| Compound | Symmetry | Case | Method | Result | measured |
|---|---|---|---|---|---|
| Mg4ZnO5 | I4/mmm, no. 139 | - | PBEsol | enthalpy of formation -2.50 eV atom⁻¹ | - |
| 2H-WSe2 | P63/mmc | +0.75% biaxial strain in the (0001) plane | GFN1-xTB (tight binding) | average volume per atom 19.1 Å³ per atom | unstrained WSe2 (P63/mmc): volume 20.26 Å³/atom (diffraction) |